With r²SCAN, we obtain for ScY2Ga2N5 (Imm2, No. 44) a calculated energy band gap of 1.45 eV. Calculations on BaSn6 (Cmcm, No. 63) with HSE06 yield a calculated energy band gap of 0.00 eV. With HSE06, we obtain for HgSe (P3221, No. 154) (+1.6% uniaxial deformation along [1-100]) a calculated energy band gap of 2.08 eV. As measured, unstrained HgSe (F-43m) has a band gap of 0.0 eV (zero-gap material). With r2SCANh, we obtain for Y3ScGa4O12 (Pm, No. 6) (in the Y3ScAl4O12 lattice) a calculated energy band gap of 6.59 eV. Calculations on wolframite-type InVO4 with r2SCAN0 yield a calculated energy band gap of 4.04 eV. With HSE06, we obtain for SrZnBiF (P4/nmm, No. 129) ((001) plane strained biaxially by +1%) a calculated energy band gap of 0.40 eV. With PBEsol, we obtain for CaMg5Se6 (C2/m) a calculated energy band gap of 2.13 eV. With PBEsol, we obtain for CoAgAl2 (Fm-3m, No. 225) (external pressure of 2.5 GPa) a calculated energy band gap of 0.00 eV. With HSE03+SOC, we obtain for Sc2Se3 (Immm, No. 71) a calculated energy band gap of 1.06 eV. In the lab, Sc2Se3 (Fddd) shows a band gap of 2.13 eV. With PBEsol, we obtain for HfTiAs (P-62m, No. 189) (in the HfTiP lattice) a calculated energy band gap of 0.00 eV. With HSE06@PBE, we obtain for AlSn2NbO6 (Amm2, No. 38) a calculated energy band gap of 2.83 eV. Calculations on K3AlF6 (I4/mmm, No. 139) with evGW0@PBEsol yield a calculated energy band gap of 10.06 eV. With r²SCAN, we obtain for Si3GeSn2 (P3m1) (-1% biaxial strain in the (0001) plane) a calculated energy band gap of 0.00 eV. With HSEsol+SOC, we obtain for NaBa4Ta3O12 (Im-3m, No. 229) (under +4.5% shear between [110] and [001]) a calculated energy band gap of 4.34 eV. With HSE06, we obtain for Li2InScSSe3 (P1, No. 1) a calculated energy band gap of 3.26 eV. With PBEsol, we obtain for SrBa2Te3 (P-3m1) a calculated energy band gap of 1.44 eV. Calculations on Kr (Im-3m, No. 229) with GW (G0W0 from PBEsol) yield a calculated energy band gap of 11.50 eV. Experimentally, Kr (Fm-3m) has an optical gap of 10.17 eV (n=1 exciton in vacuum-ultraviolet absorption). Calculations on A15 Zr3Au (Pm-3n) (+3% biaxial strain in the (111) plane) with OFR2 yield a calculated energy band gap of 0.00 eV. Experimentally, unstrained Zr3Au (Pm-3n) has a band gap of 0 eV (a metal, no gap). Calculations on Mg2HgO3 (P2/m, No. 10) with LDA yield a calculated energy band gap of 0.00 eV. Calculations on LaMn2Ge2N (Cmmm, No. 65) with HSE06 yield a calculated energy band gap of 0.00 eV. With WC, we obtain for MgGe2 (P6/mmm) a calculated energy band gap of 0.00 eV. With mBEEF, we obtain for NiAgCuAl (Pmmm) (+3% biaxial strain in the (001) plane) a calculated energy band gap of 0.00 eV. With HSE06, we obtain for Cs2HAuBr6 (I4/mmm, No. 139) (in the Cs2HAuI6 lattice) a calculated energy band gap of 2.26 eV. Calculations on Zr2TiS2Se4 (P3m1, No. 156) with HSE06+D3 yield a calculated energy band gap of 0.57 eV.